Calculated properties

When the point defect Te_{I} in NaH4O2I [P-1] (1 in 6) is calculated with MS0 (remark: doubtful: it includes the strain energy of another functional's geometry), the substitution energy is 2.4 eV.
As measured, BaCu2Se2 (Pnma) has a band gap of 1.8 eV (powder, 295 K, diffuse reflectance). When α-BaCu2Se2 is calculated with M05, the theoretical band gap is 2.7 eV.
We ran DFT (PBEsol) on the (0001) surface of Ir3Al4 [R-3m] (20.2 Å film) and found that its work function is 4.5 eV.
When the point defect Zn_{Al} (8-fold site) in LaPt4Al3 [R-3m] (1 in 21) is calculated with DFT (PBEsol), the substitution energy is 1.1 eV.
We ran HSE06 hybrid DFT on the Ag2Se(010) surface [Pnma] (7.2 Å film) and found that its ionization energy is 5.3 eV.
When MnCo2Ni12 [C2/m] is calculated with DFT (PBEsol), the net moment is 0.9 μB/atom.
We ran HSE06 hybrid DFT on the point defect Pb_{Sb} in Y5Sb3 [P63/mcm] (1 in 12) (remark: doubtful: it includes the strain energy of another functional's geometry) and found that its substitution energy is 1.0 eV.
When Fe substituting for V in Hf2TiV2S10 [P-3m1] (1 in 6) is calculated with r²SCAN+rVV10, the substitution energy is 2.1 eV.
We ran HSE06 hybrid DFT on the Rb2CdF4(001) surface [I4/mmm] (13.8 Å film) and found that its mean distance to the nearest neighbour is 2.401 Å, its distance between the film's outermost nuclei is 11.39 Å and its shortest distance between two atoms is 2.194 Å.
When the point defect Sn_{Cu} (site 1 of 2) in Cu3PS4 [Pmn21] (1 in 12) is calculated with PBEsol+D3(BJ) (remark: doubtful: it includes the strain energy of another functional's geometry), the substitution energy is 1.7 eV.
When the point defect Zn_{Cu} in rhombohedral perovskite LaCuO3 (1 in 8) is calculated with PET-OMAD-S (machine-learned potential), the substitution energy is -1.2 eV.
When the neutral point defect Pd_{Sc} (8-fold site) in Sc4PdGa3 [P4/mmm] (32-atom cell) is calculated with HSE06 hybrid DFT, the density of states within about 0.4 eV of the Fermi level is 0.424 states/eV per atom.
We ran HSE06 hybrid DFT on the point defect Mn_{W} in WAs2 [C2/m] (1 in 12) and found that its substitution energy is 0.1 eV.
We ran r²SCAN+rVV10 on WMo2Se3Te3 [Cm] (remark: doubtful) and found that its mean electron mass is 0.52 m_e.
We ran vdW-DF2 on Ti2Mo3Si4 [P21/c] and found that its density of states within about 0.4 eV of the Fermi level is 0.732 states/eV per atom.
When the SrHOBr(010) surface [C2/m] (8.5 Å film) is calculated with MS1, the ionization energy is 6.0 eV.
When the point defect S_{N} (next to 3 Sc and 3 Ti) in Sc2Ti2N3 [P-1] (1 in 15) is calculated with HSE06 hybrid DFT (remark: doubtful: it includes the strain energy of another functional's geometry), the substitution energy is 1.9 eV.
When the neutral point defect Mo_{Zr} (site 2 of 2) in Hf2Zr2MoC5 [R3m] (30-atom cell, from the pure elements) is calculated with DFT (PBEsol), the defect formation energy is 1.9 eV.
When the point defect Pd_{Ni} (next to 4 Fe, 4 Mn and 4 Ni) in Mn2Fe3Ni3 [P4mm] (1 in 12) is calculated with DFT (PBEsol) (remark: doubtful), the lattice constant a is 3.505 Å, the lattice constant c is 7.037 Å, the mean distance from the doped site to its 12 nearest neighbours is 2.537 Å and the change in volume per atom is 1.908 %.
We ran DFT-LDA on the neutral point defect Vac_{Pd} in PbPdO2 [Imma] (32-atom cell, from the pure elements) (remark: doubtful: it includes the strain energy of another functional's geometry) and found that its defect formation energy is 2.2 eV.
We ran DFT-LDA on Ca3STe2 [P63/mmc] (remark: doubtful: it includes the strain energy of another functional's geometry) and found that its energy of formation is -1.8 eV/atom.
We ran r2SCAN meta-GGA on Ca2CdPAs [Cmc21] and found that its hole mass (harmonic mean over directions) is 0.378 m_e, its shear modulus (Hill average) is 32.71 GPa, its Young's modulus (Hill average) is 80.97 GPa, its Poisson's ratio (Hill average) is 0.238, its longitudinal speed of sound in a polycrystal is 4.875 km/s and its transverse speed of sound in a polycrystal is 2.859 km/s.
Experiment gives Rb2WBr6 (Fm-3m) a formation enthalpy of -1106 kJ/mol (single crystal, 298 K). We ran optB88-vdW on Rb2WBr6 [Fm-3m] (remark: doubtful: it includes the strain energy of another functional's geometry) and found that its energy of formation is -1.4 eV/atom.
We ran PET-OMat-S (machine-learned potential) on the neutral point defect Vac_{Ga} (site 1 of 2) in GaAl2As3 [Pm] (24-atom cell, from the pure elements) and found that its defect formation energy is 3.4 eV.